KNaSrCaI6 (R3), +1% uniaxial strain along [11-20] by AM05 => computed minimum direct energy gap 4.359 eV
CuPbSbTe3 (P21/m), cell parameters taken from BaCuSbTe3 by WC => computed minimum direct energy gap 0.690 eV
calcium vanadium oxide (Ca3V2O8) (C2/m) by Hartree-Fock => computed minimum direct energy gap 14.36 eV [expt.: Ca3V2O8 (R3c): optical gap = 3.55 eV (powder, UV-vis diffuse reflectance onset)]
C18H12N4 (P-1), ε_biax = -1.5% in the (001) plane by non-SCC DFTB+LJ (tight binding) => computed minimum direct energy gap 2.127 eV
silver tin chloride (Ag2SnCl6) (R-3), under biaxial strain of -3% in the (0001) plane, other dimensions fixed by DD-PBE0 => computed minimum direct energy gap 3.911 eV
potassium bismuth niobium selenide (KBi2NbSe6) (C2/m) by r²SCAN => computed minimum direct energy gap 0.315 eV
C10H4Cl2N4S4 (P21/c) by r2SCAN+D3(BJ) => computed minimum direct energy gap 1.522 eV
Zn5Hg3S6Se2 (P3m1), ε_biax = +1.6% in the (0001) plane by AM05 (remark: doubtful: the gap is so narrow that the bands may be crossed or inverted) => computed minimum direct energy gap 0.083 eV